According to r2SCAN, the (001) surface of SrCoGe2O6 (space group C2/c) (10.5 Å film) has a specific surface energy of 0.99 J/m².
At the r2SCAN+SOC level, a Bi substitutional on Sn in Ba4LaSn3O12 (space group Im-3m) (1 in every 6 substituted) shows a density of states N(E) averaged over approximately E_F ± 0.4 eV of 0.554 states/eV per atom.
At the HSE06 level, the (010) surface of GeSiO4 (space group Cmmm) (12.3 Å film) shows a specific surface energy of 1.09 J/m².
At the PBEsol level, Mn substituting for Ni in PdNi2S4 (space group I41/amd) (1 in 8) shows an a of 6.755 Å, a unit cell dimension c of 9.531 Å, a mean distance between the dopant and its 6 nearest neighbours of 2.267 Å and a relative variation of the volume per atom of 0.266 %.
According to HSE06, the (11-20) surface of CsMnBiCl6 (space group P312) (10.2 Å film) has a calculated E_gap of 3.93 eV.
At the r2SCAN+rVV10 level, Cr (space group Im-3m) shows an average volume per atom of 11.2 Å3/atom. Experimentally, Cr (Im-3m) has a volume of 11.99 Å³/atom (diffraction).
According to HSE06, the (10-10) surface of MgCd3Zn2S6 (space group P31m) (17.9 Å film) has an electron affinity of 3.75 eV.
According to r2SCAN, a FeIr2Rh(100) slab (space group I-4m2) (thickness t = 5.6 Å) has an average nearest-neighbour interatomic distance of 2.603 Å, an extent of the slab's atomic coordinates along the surface normal of 3.745 Å and a shortest interatomic distance of 2.561 Å.
According to optPBE-vdW, the neutral Mg vacancy (next to 3 Se and 1 Te) in ordered Mg0.25Cd0.75Se0.5Te0.5 (space group P3m1) (48-atom supercell) (remark: doubtful: the moment doesn't fit the electron count, so bands are partly filled on this k-mesh) has a net spin magnetisation per cell of 1.111 μB and a maximum site-projected spin moment of 0.127 μB.
According to PBEsol, a Rb5H3Cl2(010) slab (space group C2/m) (thickness t = 4.3 Å) (remark: doubtful: the cells may differ in a second way, such as a distortion that only some of them made, so their differences needn't come from the stated change) has an IP of 3.73 eV.
According to r2SCAN, an YMoN3(001) slab (space group C2/c) (thickness t = 8.6 Å) has an average nearest-neighbour interatomic distance of 1.908 Å, an extent of the slab's atomic coordinates along the surface normal of 7.772 Å and a shortest interatomic distance of 1.736 Å.
At the PBEsol level, a Mn substitutional on Ag in AgGa2Se4 (space group P-42m) (1 in every 4 substituted) shows a substitution energy E_sub of -0.71 eV.
At the PBEsol+DMFT level, TaMoN (space group Cm) shows a largest paramagnetic-state d-shell local moment at long times of 0.120 μB, a highest instantaneous on-site magnetic moment of the d electrons of 1.739 μB and a mass enhancement m*/m of 1.082.
According to HSE06, CuZnHgBSe4 (space group C2) has a calculated E_gap of 1.25 eV.
At the r2SCAN level, a Zr substitutional on Nb in NbVMo6 (space group Amm2) (1 in every 4 substituted) shows an a of 4.453 Å, a b-axis lattice constant of 6.310 Å, a unit cell dimension c of 8.923 Å, a mean distance between the dopant and its 8 nearest neighbours of 2.765 Å and a relative variation of the volume per atom of 0.577 %.
At the HSE06 level, an In substitutional on Si (site 3 of 5) in Ta3Si5C8 (space group Pm) (1 in every 10 substituted) shows a substitution energy E_sub of 1.35 eV.
According to MACE-MPA-0 (machine-learned potential), a Rh substitutional on Ni in TiCoNiCu (space group F-43m) (1 in every 8 substituted) has a substitution energy E_sub of -0.33 eV.
According to r2SCAN, Ni3ZnC (space group Pm-3m) has an a of 3.732 Å.
At the HSE06 level, an ordered Ga0.6Al0.4P0.2As0.8(010) slab (space group Cm) (thickness t = 6.0 Å) shows a specific surface energy of 0.81 J/m².
At the r2SCAN level, the (11-20) surface of In2Ga2N3As (space group R3m) (5.3 Å film) shows an IP of 5.14 eV.
At the PBEsol level, YSeS (space group P1) shows a G_H of 26.07 GPa, a VRH-averaged elastic modulus E of 69.50 GPa, a formation energy referenced to the C2/m phases of YS2 and YSe2 of 22.78 meV atom⁻¹, a ν (Hill average) of 0.333, a longitudinal acoustic velocity (polycrystalline average) of 4.738 km s⁻¹ and a polycrystalline transverse sound velocity of 2.372 km s⁻¹.
According to LDA, the (100) surface of MgZrSb (space group P4/nmm) (10.8 Å film) has a work function φ of 4.08 eV.
According to SCAN+rVV10, the (001) surface of HfTa6Mo2 (space group C2/m) (9.4 Å film) (remark: doubtful: it includes the strain energy of another functional's geometry) has a specific surface energy of 2.92 J/m².
According to LDA, SrNi2Si (space group Pmmn) has a density of states N(E) averaged over approximately E_F ± 0.4 eV of 0.486 states/eV per atom.